DFT (PBE) predicts that copper (Cu) in Fm-3m, #225 has a V/N of 12 Å³ per atom. Experiment gives it a volume of 11.81 Å³/atom (diffraction).
DFT (PBE) predicts that HfZrV2H8 in R-3m has a volumetric mass density of 6.767 g/cm^3, a nearest-neighbor distance averaged over all atoms of 1.891 Å, a unit-cell parameter a of 3.194 Å, a c-axis length of 31.64 Å, a mean Zr–neighbor distance (8 nearest neighbors) of 2.047 Å and a mean Hf–neighbor distance (8 nearest neighbors) of 2.014 Å.